Calculated properties

crystal & space group & case & theory & volume [Å³ per atom] & experiment \\
\hline
rhombohedral Ra$_{4}$BiP$_{3}$H$_{4}$ & R3m & - & rMS-RPBEl & 29.8 & - \\
monoclinic Co$_{2}$NiSi$_{3}$P$_{6}$ & C2 & +2.4% biaxial strain in the (010) plane & DFT (r2SCAN) & 16.8 & - \\
hexagonal Hf$_{5}$Zn & P-62m & - & PET-OMAD-S (machine-learned potential) & 20.4 & - \\
trigonal PbGe$_{2}$SSe$_{2}$ & P-3m1 & - & optB88-vdW & 24.8 & - \\
monoclinic BaNb$_{2}$O$_{6}$ & C2/m & - & AM05 & 15.6 & BaNb2O6 (P21/c): volume 13.86 Å³/atom (diffraction) \\
tetragonal CaPtSi$_{3}$ & I4mm & - & r2SCAN+SOC & 17.5 & - \\
rhombohedral InGa$_{4}$P$_{2}$As$_{3}$ & R3m & - & r2SCAN+rVV10+SOC & 22.6 & - \\
monoclinic Ta$_{2}$P$_{2}$TeSe & C2 & - & SG4 & 17.9 & - \\
Zr2PdNiZn2In2 & P-4m2 & - & vdW-DF-cx & 17.0 & - \\
rhombohedral RbGaH & R-3m & - & DFT (r2SCAN) & 24.0 & - \\
orthorhombic In$_{4}$P$_{3}$Sb & Amm2 & +0.75% biaxial strain in the (100) plane & DFT-LDA & 27.3 & - \\
monoclinic ZnSc$_{2}$SeS$_{3}$ & Cm & - & SevenNet-0 (machine-learned potential) & 26.7 & - \\